Formula, Space group, System, measured, Method, Result
CaMoO4, I41/amd, "Nb substituting for Mo, 1 in 6", "undoped CaMoO4 (I41/a): band gap = 3.87 eV (powder, optical band gap)", HSE, calculated max. energy gap near E_F 4.358 eV; calculated E_LUMO − E_HOMO 0.683 eV; net spin magnetisation per cell 1 Bohr magnetons; maximum atom-resolved spin moment 0.254 Bohr magnetons
Mn2FeAl3, P4/mmm, -, -, PBEsol+DMFT, maximum PM-phase persistent d-shell moment 2.120 Bohr magnetons; largest unscreened (instantaneous) d-shell local moment 2.662 Bohr magnetons